Calculated properties

Cu2 Ni15 Y2 in R-3m, (10-11) face by DFT (r2SCAN) -> E_vac − E_F 4.1 eV
ZrCuGe in Pnma, (101) surface by DFT (PBEsol) -> E_vac − E_F 4.5 eV
Ru3 Si2 Th1 in P6/mmm, (21-31) face by r2SCAN+rVV10 -> E_vac − E_F 4.4 eV
Ti2WGa in P4/mmm, (103) surface by DFT (r2SCAN) -> E_vac − E_F 4.4 eV
perovskite SrIrO3 in Pnma, (001) surface by DFT (r2SCAN) -> E_vac − E_F 3.4 eV; vs measured: SrIrO3 (orthorhombic perovskite, Pnma): work function = 5.3 eV (film, XPS secondary electron cut-off)
Cu2 Ge1 Se1 Te2 in Imm2, (010) face by r2SCAN+rVV10 -> E_vac − E_F 4.9 eV
B1 YSb, (001) face by DFT (r2SCAN) -> E_vac − E_F 4.1 eV
orthorhombic NiGe in Pnma, (101) surface, no spin by DFT (r2SCAN) -> E_vac − E_F 4.9 eV
Al1 Pd6 in R-3m, (10-17) face by DFT (r2SCAN) -> E_vac − E_F 5.0 eV
Hf3 N1 Zn1 in Cmcm, (011) face by r2SCAN+rVV10 -> E_vac − E_F 3.8 eV
N4 Ta1 Ti4 in I4/m, (001) face by DFT-LDA -> E_vac − E_F 3.3 eV
Al2 Ir1 Li1 in Fm-3m, (331) face by DFT (r2SCAN) -> E_vac − E_F 4.0 eV